DFT results

isotropic Eliashberg theory in r2SCAN gives SrZn2Al2 (space group I4/mmm) a superconducting critical temperature Tc from the isotropic Eliashberg equations of 0.0 K.
r2SCAN+rVV10 gives NaMn2SbSe (space group I4mm) a largest local moment of 4.01 μ_B, a magnetic polarization J of 0.00 T and an energy of the lowest non-ferromagnetic order relative to the ferromagnetic state of -395 meV per magnetic atom.
HSE gives BiHg2BeF7 (space group Pc) a calculated lowest direct bandgap of 4.25 eV, a calculated Eg (with SOC) of 4.09 eV, a D_calc of 6.55 g/cm³ and an energy relative to the most stable decomposition products of 39 meV per atom.
r2SCAN+rVV10 predicts that orthorhombic tin dichloride has a heat of formation of -1.19 eV/atom. As measured, it has a formation enthalpy of -325.1 kJ/mol (298 K, tabulated standard enthalpy of formation).
HSE06+D3 gives In3AsSe3 (space group R3m) a calculated lowest direct bandgap of 0.96 eV, a D_calc of 5.84 g/cm³ and an energy relative to the most stable decomposition products of 20 meV per atom.
r²SCAN predicts that anti-K2NiF4-type Sr4Sb2O has a high-frequency relative permittivity of 7.18.
r²SCAN gives FeRhIr4 (space group C2/m) a largest local moment of 3.16 μ_B, a magnetic polarization J of 0.00 T, an absolute DOS spin polarization at EF of 0.0 % and an energy of the lowest non-ferromagnetic order relative to the ferromagnetic state of -46 meV per magnetic atom.
r²SCAN gives calcium thiocyanate (space group P21/c) a magnetic moment per atom of 0.00 Bohr magnetons per atom.
HSE gives CsAsS2 (space group C2/m) a calculated lowest direct bandgap of 2.11 eV, a D_calc of 3.27 g/cm³ and an energy relative to the most stable decomposition products of 16 meV per atom.
r²SCAN gives B1 silver monochloride a calculated lowest direct bandgap of 3.57 eV. In experiments on AgCl (Fm-3m), the smallest direct gap is 5.15 eV.
r2SCAN+rVV10 gives Ag3AuSe2 (space group I4132) a magnetic moment per atom of 0.00 Bohr magnetons per atom.
r²SCAN gives SrMg2Pt (space group Cmcm) a mean atomic volume of 24.9 A^3/atom.
r2SCAN, of the electrons alone, at long wavelengths predicts that cubic plumbous fluoride has a refractive index n of 1.782 and a birefringence Δn of 0.000. Measurements on it find a refractive index of 1.8155 (β, at 404.656 nm, 291.65 K).
r2SCAN+rVV10 gives SrNiPdAs2 (space group I4/mmm) a magnetic moment per atom of 0.00 Bohr magnetons per atom.
r2SCAN+rVV10 gives SnSbTe4 (space group P-3m1) a magnetic moment per atom of 0.00 Bohr magnetons per atom.
r²SCAN predicts that La2ThO4Te (space group P4/mmm) has a K0 of 98 GPa.